RuTi (Pm-3m): theory against experiment

Volume
- experiment: 14.42 Å³/atom (diffraction)
- calculated, GGA-PBEsol: 14.17 Å³/atom
- calculated, LDA: 13.79 Å³/atom

Band gap
- experiment: 0 eV (B2, a metal, no gap)
- calculated, LDA: 0.00 eV

Formation energy
- experiment: -154 kJ/mol, or -0.798 eV per atom (formation enthalpy, by calorimetry)
- experiment: -154 kJ/mol, or -0.7981 eV/atom (formation enthalpy, calorimetry)
- calculated, LDA: -0.768 eV/atom

Lattice constant a
- experiment: 3.06 Å
- experiment: 3.067 Å (B2)
- calculated, LDA: 3.022 Å